Calculated properties

1. Nb3Mo3Al2 in Pmm2, +1.6% uniaxial strain along [100]: r2SCAN cell volume per atom 16.3 Å³/atom
2. pyrite-type HAlO<sub>2</sub>, uniaxial strain ∥ [001]: +2.4%: SevenNet-l3i5 (machine-learned potential) cell volume per atom 7.0 Å³/atom; vs measured: unstrained HAlO2 (Pnma): volume 7.38 Å³/atom (diffraction)